[r2SCAN] ZnSnO2 (space group P4mm) (remark: doubtful: it includes the strain energy of another functional's geometry): ΔE_f = -1.24 eV atom⁻¹
[PBEsol] Mn₃Al (space group I4/mmm): density of states N(E) averaged over approximately E_F ± 0.2 eV = 0.967 states/eV per atom, average band velocity magnitude at E_F = 2.564 10⁵ m/s, degree of spin polarisation around E_F = -47.48 %, largest on-site spin moment = 2.388 Bohr magnetons
[LDA] AgIn₂ (space group I4/mmm), at 0.5 GPa: density of states N(E) averaged over approximately E_F ± 0.2 eV = 0.388 states/eV per atom, average band velocity magnitude at E_F = 12.11 10⁵ m/s
[PBE] zinc selenide: cell volume per atom = 23.6 Å³/atom; vs observed: volume 22.76 Å³/atom (diffraction)
[PBE] nickel gallate (space group R3m), +0.75% uniaxial strain along [0001]: strain averaged over the two transverse directions = -0.195 %
[PBEsol] BaVO2S (space group Pmm2), +1.5% uniaxial strain along [010]: net magnetic moment μ = 0.16 Bohr magnetons per atom
[LDA (VWN)] IrRuCo₂ (space group P4/mmm), on the lattice of TaRuCo2: net magnetic moment μ = 0.46 Bohr magnetons per atom
[HSE06@PBE] 3R-WS2 (space group R3m), -0.8% uniaxial strain along [11-20]: theoretical E_g^dir = 2.501 eV; vs observed: unstrained WS2 (3R, R3m): smallest direct gap 2.06 eV (77 K, A exciton transition energy, exciton binding not added)